Simulation summary

intermetallic LiScAuIn (No. 216) / PET-OMat-S (machine-learned potential) / volume 18.3 Å³/atom
Cd$_4$Mg$_2$S$_3$Se$_3$ (No. 156), +2% biaxial strain parallel to (0001) / GGA-PBEsol / volume 26.2 Å³/atom
AlGaN$_2$ (aluminum gallium nitride) (No. 26) / PET-OMat-S (machine-learned potential) / volume 11.2 Å³/atom
PbNa$_2$GeTeSe$_3$ (No. 8) / r²SCAN / volume 27.1 Å³/atom
AuAsTe4 (C2/m), at 4.5 GPa / GGA-PBEsol / volume 24.7 Å³/atom
ScCl$_2$Br (No. 12) / LDA / volume 25.1 Å³/atom
Ti$_2$HfC (titanium hafnium carbide) (No. 194) / HSE06 / volume 15.3 Å³/atom
CaFe$_2$Si$_2$ (calcium iron silicide) (No. 139), -1% uniaxial deformation along [100] / HSE06 (remark: doubtful) / volume 16.6 Å³/atom
Na$_2$Rb$_4$AsP (No. 187) / HSE06 / volume 35.3 Å³/atom
Mg$_4$ZnS$_5$ (magnesium zinc sulfide) (No. 160) / optB88-vdW / volume 22.9 Å³/atom
intermetallic MgSc$_2$Al (No. 225) / AM05 / volume 20.5 Å³/atom
intermetallic NbRh (No. 10), under 3 GPa / r²SCAN / volume 15.5 Å³/atom [measured: NbRh (P4/mmm) at ambient pressure: volume 15.38 Å³/atom (diffraction)]
Ti$_2$RuB$_2$ (titanium ruthenium boride) (No. 127) / optB86b-vdW / volume 10.9 Å³/atom
HfZn$_2$Si (hafnium zinc silicide) (No. 123) / PET-OMat-S (machine-learned potential) / volume 15.9 Å³/atom
Pb$_3$ZnSe$_4$ (lead zinc selenide) (No. 121) / r2SCAN+rVV10+SOC / volume 34.2 Å³/atom
Sn2Si3Ge5 (R3m) / r2SCANh / volume 24.0 Å³/atom
LaZnGe (lanthanum zinc germanide) (No. 187) / HSE06 / volume 23.3 Å³/atom
Na$_2$Li$_2$SrP$_2$ (sodium lithium strontium phosphide) (No. 166) / LDA / volume 19.7 Å³/atom
Al$_2$InP$_2$As (No. 119) / r²SCAN / volume 23.0 Å³/atom
Ga3AlP4 (Cm) / GFN1-xTB (tight binding) / volume 23.3 Å³/atom
intermetallic TiRh$_2$ (No. 10) / LDA / volume 13.7 Å³/atom
YAg4Ga (F-43m) / SevenNet-l3i5 (machine-learned potential) / volume 20.5 Å³/atom
Hf$_3$Ba$_3$Sb$_2$P$_4$ (No. 2) / GGA-PBEsol / volume 25.9 Å³/atom
HInSe$_2$ (No. 160) / HSE06 / volume 24.8 Å³/atom